First-principles data

Q: What does r2SCAN give for cubic Laves phase ScIr₂?
A: The formation energy is -0.81 eV/atom.
Experimentally, it has a formation enthalpy of -198.9 kJ/mol (powder, direct synthesis calorimetry).

Task: estimate the r2SCAN+rVV10 result for the (1 3 1) facet of CrB-type HfPt.
Answer: work function 3.90 eV

Task: estimate the r2SCAN result for HfN in P63/mmc.
Answer: formation energy -1.95 eV/atom
Experimentally, HfN (Fm-3m) has a formation enthalpy of -369.3 kJ/mol (298 K).

Q: What does r2SCAN give for As1 In1 Se1 in No. 156?
A: The volume is 28.8 Å³/atom.

Q: What does r2SCAN+U give for Ca1 Mo2 O4 in No. 141?
A: The calculated band gap is 3.22 eV.

Q: What does r2SCAN+rVV10 give for Mg3 Ni1 Y1 in No. 63?
A: The mean surface energy of the equilibrium shape is 1.056 J/m², the share of the equilibrium shape on its main form of face is 37 %, the flatness of the equilibrium shape is 1.04, the elongation of the equilibrium shape is 1.01, the sphericity of the equilibrium shape is 0.94 and the formation energy of a 5 nm particle is 0.017 eV per atom.

Q: What does r2SCAN give for CaAl2Se2S2 in Cccm?
A: The volume is 23.7 Å³/atom.

Task: estimate the r2SCAN result for the (1 1 0) facet of Ge2 Sr1 Zn1 in No. 63.
Answer: surface energy 0.69 J/m2

Task: estimate the r2SCAN result for Ca1 Ga2 Ni1 in No. 63.
Answer: density 5.50 g/cm³, energy above competing phases 5 meV/atom, cohesive energy 3.63 eV/atom and states at Fermi level 0.45 per eV per atom

Task: estimate the QSGW with the vertex result for Be1 Te4 Zn3 in No. 215.
Answer: band gap by QSGW with the vertex 3.20 eV and least direct gap by QSGW with the vertex 3.20 eV

Task: estimate the r2SCAN+rVV10 result for the (1 0 0) facet of Cu2 Hg1 Se3 Sn1 Te1 in No. 8.
Answer: surface energy 0.47 J/m2

Q: What does the study of adsorption in BEEF-vdW (on RPBE's structures) give for the (0 0 1) facet of Cu1 Pd6 Te1 in No. 12?
A: The spread of the adsorption energy of C over BEEF-vdW's ensemble is 0.40 eV, the spread of the adsorption energy of CH3 over BEEF-vdW's ensemble is 0.19 eV and the spread of the adsorption energy of C less that of CH3 over BEEF-vdW's ensemble is 0.43 eV.

Task: estimate the r2SCAN result for Bi3 Ca3 Rh2 in No. 63.
Answer: surface energy of the lowest termination of the easiest face 0.45 J/m² and work function of the lowest termination of the easiest face 3.69 eV

Q: What does r2SCAN give for Ac1 Al1 O3 in No. 221?
A: The volume is 11.5 Å³/atom.

Task: estimate the r2SCAN result for the (1 0 0) facet of Al1 Ba2 Ge2 in No. 12.
Answer: surface energy 0.23 J/m2

Task: estimate the r2SCAN result for the (1 0 0) facet of La3 Tb1 in No. 139.
Answer: work function 2.75 eV

Q: What does TASK give for O4 Sn1 Ti1 in No. 65?
A: The calculated band gap is 2.67 eV.

Task: estimate the r2SCAN+rVV10 result for the (111) surface of TiO2-II in Pbcn.
Answer: surface energy 1.28 J/m2
As measured, TiO2 (rutile, P42/mnm) has a mean surface energy of 2.2 J/m² (surface enthalpy).

Task: estimate the the study of a defect (r2SCAN, against HSE06's band edges) result for a native O interstitial in rock-salt CaO in No. 225.
Answer: defect's formation energy in mid-gap, under the growth that favours it 2.50 eV and interstitial's formation energy in mid-gap, from its element 1.40 eV

Q: What does r2SCAN+rVV10 give for Br1 Sc1 in No. 166?
A: The volume is 25.8 Å³/atom.

Task: estimate the r2SCAN result for Mg2 Rh3 Ti1 in No. 164.
Answer: bulk modulus 160 GPa

Task: estimate the r2SCAN result for Al7 O48 Pd1 W12 in No. 1 (remark: the magnetic order is undecided).
Answer: largest atomic moment 0.57 μB, magnetisation 0.01 T and lead of parallel spins over the best other order 0.0 meV per magnetic atom

Q: What does r2SCAN give for ScAu4 in P21/m (no spin)?
A: The formation energy is -0.56 eV/atom.
In the lab, ScAu4 (I4/m) shows a formation enthalpy of -286.5 kJ/mol (high-temperature direct synthesis calorimetry).

Task: estimate the r2SCAN with spin-orbit coupling, ΔSCF scaled to measurement result for Ga4 La2 O9 in No. 55.
Answer: energy of Bi³⁺'s A band in absorption 4.019 eV